## Ni2AuSn in Cmcm, +2.4% isotropic strain within the (001) plane
vdW-DF-C09 results
density of states within about 0.2 eV of the Fermi level: 0.570 states/eV per atom

## CaMgTe2 in P3m1, +1.2% biaxial strain in the (0001) plane
GW (G₀W₀@PBE) results
theoretical smallest direct gap: 3.442 eV

## FePtPd in Imm2
PBE results
density of states within about 0.2 eV of the Fermi level: 0.701 states/eV per atom
mean Fermi velocity: 4.174 10⁵ m/s
spin polarisation near the Fermi level: -38.16 %
largest spin moment on one atom: 3.068 μB

## AuCuSnSb in P3m1
PBEsol results
volume: 21 Å³/atom

## TiMoRu2N2 in P4mm
PET-OMat-S (machine-learned potential) results
volume: 12 Å³/atom

## TiTa2W2C5 in Imm2
r2SCAN results
volume: 11 Å³/atom

## CoPt2NiGe4 in Pm, uniaxial strain ε = +1.6% along [100]
LDA results
density of states within about 0.2 eV of the Fermi level: 0.367 states/eV per atom

## MnTi2SnO6 in R3, +2% isotropic strain within the (0001) plane
PBEsol results
lattice constant a: 5.461 Å
lattice constant c: 13.47 Å
density: 5.234 g/cm³
mean distance to the nearest neighbour: 1.975 Å
shortest distance from Ti to its first shell of neighbours: 1.868 Å
longest distance from Ti to its first shell of neighbours: 2.111 Å

## HfSiO4 in F-43m
r2SCAN results
remark: doubtful: it includes the strain energy of another functional's geometry
formation energy: -3.2 eV/atom
lab value: HfSiO4 (hafnon (zircon structure), I41/amd): formation enthalpy -2050.6 kJ/mol (298 K, drop solution calorimetry)

## W2VCrN4 in Pmm2, uniaxial strain ε = -1% along [100]
PBE results
lattice constant a: 2.777 Å
lattice constant b: 11.11 Å
lattice constant c: 4.851 Å
density: 11.69 g/cm³
mean distance to the nearest neighbour: 2.107 Å
shortest distance from N to its first shell of neighbours: 2.073 Å

## AlOCl in Pmmn, uniaxial strain ε = +2% along [100]
MACE-MPA-0+D3(BJ) (machine-learned potential) results
remark: without LO-TO splitting
highest zone-center phonon frequency: 782 cm-1

## SbGaSe2Te, 2D sheet
PBE results
density of states within about 0.2 eV of the Fermi level: 0.314 states/eV per atom

## Ba3TaTi2O9 in P4/mmm
SevenNet-0 (machine-learned potential) results
volume: 14 Å³/atom

## D022 NbAl3
r2SCAN results
volume: 16 Å³/atom

## Mg3Ru2 in P4132, +1% equibiaxial strain in (001), other strain components zero
PBE results
mean distance to the nearest neighbour: 2.718 Å
shortest distance from Ru to its first shell of neighbours: 2.561 Å
longest distance from Ru to its first shell of neighbours: 3.000 Å

## Cd2WGeO6 in R3
PET-OMat-S (machine-learned potential) results
shear modulus (Hill average): 31.63 GPa
Young's modulus (Hill average): 84.96 GPa
elastic constant C11: 160.4 GPa
elastic constant C12: 87.14 GPa
elastic constant C13: 64.75 GPa
elastic constant C33: 97.37 GPa

## Cs2AuAgCl6 in Fm-3m
PBEsol results
density of states within about 0.2 eV of the Fermi level: 0.229 states/eV per atom

## ordered Ge0.2Si0.8 in R-3m, uniaxial strain ε = -1.5% along [1-100]
Tersoff (force field) results
energy relative to the unstrained cell: 2.013 meV/atom
uniaxial stress, positive in tension: -2.099 GPa

## CaCdSn6S8 in P-42m
r2SCAN results
mean electron effective mass: 0.52 m_e

## ScNbCS in R3m, uniaxial strain ε = -0.8% along [0001]
r2SCAN results
volume: 14 Å³/atom

## gamma-Si3N4
PBEsol+D3 results
remark: doubtful: it includes the strain energy of another functional's geometry
formation energy: -1.4 eV/atom
lab value: formation enthalpy -776 kJ/mol (powder, oxide melt drop solution calorimetry)

## FeNiB2 in P21/m, uniaxial strain ε = +0.8% along [001]
PBEsol results
volume: 8 Å³/atom

## LiAuRe2O8 in I-4
r2SCAN results
mean electron effective mass: 0.85 m_e

## ordered Cd0.875Hg0.125S in Cm
Stillinger-Weber (force field) results
bulk modulus: 62 GPa

## CaZn6O7 in Imm2
PBE results
mean electron effective mass: 0.20 m_e

## HfN in P63/mmc
r2SCAN results
volume: 12 Å³/atom
lab value: HfN (Fm-3m): volume 11.53 Å³/atom (diffraction)

## W2SO9 in P4/mmm
PET-MAD-S 1.6 (machine-learned potential) results
lowest optical phonon at the zone centre (negative if imaginary): -707.0 cm⁻¹

## TiSe in P63/mmc, -1.2% biaxial strain in the (0001) plane
rev-vdW-DF2 results
density of states within about 0.2 eV of the Fermi level: 0.556 states/eV per atom
energy relative to the unstrained cell: 2.896 meV/atom
mean in-plane stress, positive in tension: -2.254 GPa

## cubic BaF2 in Fm-3m
PBE results
lattice constant a: 6.272 Å
density: 4.720 g/cm³
mean distance to the nearest neighbour: 2.716 Å
lab value: a = 6.19 Å, density 4.88 g/cm³ (fluorite, single crystal, theoretical (X-ray) density)

## LiAlCl4, sheet, on the lattice of LiGaCl4
PBE results
electron affinity: 3.2 eV

## InGaAlP3 in P3m1
PBEsol results
volume: 22 Å³/atom

## TaNbC2 in C2/m, on the lattice of TaNbN2
rSCAN results
density of states within about 0.2 eV of the Fermi level: 0.325 states/eV per atom